With PBEsol, we obtain for MgIr$_2$Al$_3$ [P4/mmm] a volume of 15.4 Å³ per atom.
With PET-MAD-S 1.6 (machine-learned potential), we obtain for CdP$_2$O$_6$ [P$\bar{3}$1m] a volume of 9.7 Å³ per atom. In the lab, CdP2O6 (C2/c) shows a volume of 13.41 Å³/atom (296 K, diffraction).
Calculations on MgCd$_5$S$_4$Se$_2$ [Cm] with r2SCAN yield a mean electron mass of 0.16 electron masses.
Calculations on IrCo7 [Fm-3m] with HSE06 yield a bulk modulus of 167 GPa.
Calculations on HfSn$_3$SSe$_7$ [P3m1] with vdW-DF2 yield an energy of formation of -0.53 eV per atom.
With PBEsol, we obtain for CdZnS2 [R3m] (+3% shear strain between [0001] and [11-20]) (remark: doubtful) a mean electronic relative permittivity of 6.320 and a long-wavelength refractive index (mean over directions) of 2.514.
With PET-OMAD-S+D3(BJ) (machine-learned potential), we obtain for Al3P2Sb [P3m1] (-0.8% uniaxial strain along [11-20]) an energy relative to the unstrained cell of 0.390 meV/atom and a uniaxial stress, positive in tension of -0.671 GPa.
With PBEsol, we obtain for CdPbAsSb [Cc] a density of states within about 0.2 eV of the Fermi level of 0.105 states/eV per atom.